First-principles data

Cs$_{2}$Mg$_{5}$Ga$_{3}$ (space group #139) was studied in r2SCAN, with independent particles, where its extinction coefficient κ of the film at a wavelength of 365 nm equals 3.20 and its film n at 365 nm equals 1.38.
Zr3TiO8 (space group P1) was studied in r2SCANh, where its magnetic moment equals 0.00 Bohr magnetons per atom.
Within a photodiode's simulation (drift-diffusion, with HSE06's gap and AMSET on r2SCAN's bands), Ca2SnO4 (space group Pbam) is found to have a photodiode 3 dB bandwidth of 6.25 GHz, a bandwidth-efficiency product of 6.25 GHz, a photodiode saturation current density of 482.5 A/cm² and a quantum efficiency at a wavelength of 193 nm of 100 %.
Sc2HfS4 (space group Cmmm) was studied in r²SCAN, where its magnetic moment equals 0.00 Bohr magnetons per atom.
Sr2IrCu (space group R3m) was studied in Eliashberg theory (on r2SCAN's linear response, with PBEsol's spin-orbit correction), where its anisotropic Eliashberg T$_{c}$ (r2SCAN, with any spin-orbit correction) equals 0.0 K, its electron-phonon interaction constant λ equals 0.19, its superconducting critical temperature T$_{c}$ from the isotropic Eliashberg equations equals 0.0 K, its r2SCAN λ⟨ω²⟩ with spin-orbit correction where applied equals 54 meV² and its logarithmic average phonon frequency ω$_{log}$ in r2SCAN, including any spin-orbit correction equals 12.6 meV.
antiperovskite Ca$_{3}$GeN was studied in r2SCAN, harmonic, where its highest frequency in the r²SCAN phonon dispersion equals 424 1/cm, its softest cell-doubling zone-boundary phonon in r2SCAN (imaginary frequencies given as negative) equals 42 1/cm, its upper-to-lower edge frequency ratio of the lowest phonon band gap (r2SCAN, 1 if no gap) equals 1, its one-dimensional root-mean-square displacement of germanium at 0 K from r2SCAN equals 0.0509 angstrom, its Ge phonon band center from r2SCAN equals 93 1/cm and its germanium mean force constant ⟨F⟩ calculated with r2SCAN equals 39 N/m.
Within r2SCAN+rVV10, the (10-10) surface of Ba3Sr3Sb2N2 (space group P63/mmc) is found to have a specific surface energy of 0.72 J/m2.
Within r²SCAN, Y$_{6}$C$_{3}$Te$_{2}$ (space group #12) is found to have a maximum on-site magnetic moment of 0.04 Bohr magnetons, a magnetisation μ$_{0M}$ of 0.06 T and a Fermi-level spin polarization magnitude of 14 %.
As measured, Ag3AsS4 (Pmn21) has a volume of 22.33 Å³/atom (diffraction). Within r2SCAN+rVV10, Ag3AsS4 (space group Pmn21) is found to have a cell volume per atom of 21.8 Å3/atom.
Within r²SCAN, ZrTiC (space group #12) is found to have a magnetic moment of 0.00 Bohr magnetons per atom.
In experiments on LaInS3 (orthorhombic, Pbam), the density is 4.65 g/cm³ (directly measured density). Within r2SCAN+rVV10, LaInS$_{3}$ (space group #62) is found to have a volumetric mass density of 5.30 g/cm^3, a formation energy with respect to competing phases of 1 meV per atom and a cohesive energy of 4.89 eV atom⁻¹.
Within AMSET without the carriers' screening of phonons (r2SCAN's bands fitted to HSE06's, with spin-orbit coupling), LaGaSe$_{2}$ (space group #166) (temperature: 600, bands: hse06, carriers: holes, doping: 19) is found to have a hole mobility at 600 K (AMSET) of 21 cm²/(V s), a μ$_{h}$ (AMSET, 600 K, second-best axis) of 20 cm²/(V s), a POP share of the total hole scattering rate at 600 K (pure crystal) of 99 %, an inverse hole lifetime due to polar phonons in the impurity-free crystal at 600 K of 271.8 per ps, a μ$_{p}$ from AMSET at 600 K and 10¹⁹ holes/cm³ of 20 cm²/(V s) and an AMSET electrical conductivity at 600 K for a hole concentration of 10¹⁹ cm⁻³ of 32 S/cm.